| Compound | Space group | System | Functional | Remark | Result | lab value |
|---|---|---|---|---|---|---|
| W2ZrMoTe8 | Pm, #6 | - | PBE+D3(BJ) | - | ρ 8.724 g/cm^3; average nearest-neighbour interatomic distance 2.759 Å; unit-cell edge length a 6.507 Å; b-axis length 3.489 Å; cell length c 13.24 Å; angle between the a and c axes of the conventional cell 93.99 deg | - |
| ordered GaP0.8Sb0.2 (100) | I-4m2, #119 | 3.9 Å film | PBEsol | - | surface energy per unit area 0.61 J m⁻² | - |
| hexagonal GeSb4Te7 | P-3m1 | neutral Sb vacancy (site 2 of 2), 36-atom cell, from the pure elements | optB88-vdW | doubtful: it includes the strain energy of another functional's geometry | defect formation energy 1.40 eV | - |
| Hg5Se2Te3 | C2 | - | PBE | - | computed energy gap 0.00 eV | - |
| ordered CdSe0.5Te0.5 | R3m, #160 | I substituting for Se (I_Se), 1 in 7 | LDA | doubtful: it includes the strain energy of another functional's geometry | energy of substitution 0.51 eV | - |
| Lu2GaAlO6 | R3 | - | SevenNet-0 (machine-learned potential) | - | volume 11.0 Å^3/atom | - |
| ZnAg2O4 | #141 | boron substitutional on zinc, substitution level 1/4 | PBE | - | computed widest band gap in the vicinity of the Fermi level 0.342 eV; computed energy of the lowest unoccupied state relative to the highest occupied state 0.000 eV | - |
| Si3C | P-4m2 | O substituting for C, 1 in 8 | r2SCAN | - | unit-cell edge length a 3.474 Å; cell length c 4.926 Å; average nearest-neighbor distance at the 4-coordinate dopant site 2.292 Å; lattice volume change on a per-atom basis 1.052 % | - |
| YRu2Si2 | I4/mmm, #139 | Hf substituting for Y (Hf_Y), 1 in 5 | r2SCAN | - | near-Fermi-level density of states (DOS, window half-width ≈ 0.4 eV) 0.422 states/eV per atom | - |
| Ga2NAs (11-20) | R3m, #160 | 5.4 Å film | r2SCAN | doubtful: it includes the strain energy of another functional's geometry | surface energy per unit area 0.54 J m⁻² | - |
| ZrTiSi2 | Pmn21 | (100) surface, 7.4 Å film | PBEsol | - | near-Fermi-level density of states (DOS, window half-width ≈ 0.2 eV) 0.593 states/eV per atom | - |
| CsLaNF (11-20) | R3m, #160 | 3.9 Å film | PBE | - | average nearest-neighbour interatomic distance 2.430 Å; slab thickness d between the centres of the outermost atoms 2.571 Å; minimum interatomic distance 2.152 Å | - |
| Al6SbAs4P | Cm, #8 | - | RPBE | - | orientationally averaged effective hole mass (harmonic average) 0.268 m_e | - |
| Y3In2Al2GaN8 | Cm | neutral Ga interstitial, 32-atom cell, from the pure elements | PBEsol | - | defect formation energy 4.98 eV | - |
| quartz-type GeO2 | - | - | PBEsol | - | maximum phonon frequency at Γ (simulation cell) 902.2 cm^-1 | - |
| RuCuAl4 (11-20) | R-3m, #166 | 6.1 Å film | PBEsol | - | average nearest-neighbour interatomic distance 2.463 Å; slab thickness d between the centres of the outermost atoms 4.256 Å; minimum interatomic distance 2.437 Å | - |
| SbPO5 | C2/c, #15 | - | SevenNet-l3i5 (machine-learned potential) | - | volume 12.9 Å^3/atom | volume = 12.35 Å³/atom (diffraction) |
| ordered In0.5Ga0.5Se | P-3m1, #164 | two-dimensional structure, 3 layers | LDA | doubtful | VBM depth below vacuum 5.76 eV | - |
| NaSbSeTe (11-20) | R3m, #160 | 6.3 Å film | SCAN | - | VBM depth below vacuum 4.71 eV | - |
| WMoGe2Si2 | P4mm, #99 | neutral missing Ge atom (v_Ge) (next to 1 Mo, 5 Si and 4 W), 24-atom cell, from the pure elements | PBEsol | - | defect formation energy 2.42 eV | - |
| CaPd2Si2 | I4/mmm | (100) surface, 8.3 Å film | PBEsol | - | average nearest-neighbour interatomic distance 2.517 Å; slab thickness d between the centres of the outermost atoms 6.456 Å; minimum interatomic distance 2.366 Å | - |
| ordered Si0.5Sn0.5 | Imm2, #44 | - | HSE06 | - | computed E_g^dir 0.682 eV | - |
| BSb | F-43m | (110) surface, 9.3 Å film | PBEsol | - | VBM depth below vacuum 4.74 eV | - |
| half-Heusler HfNiSn (110) | F-43m, #216 | 4.3 Å film | r2SCAN | - | VBM depth below vacuum 4.26 eV | - |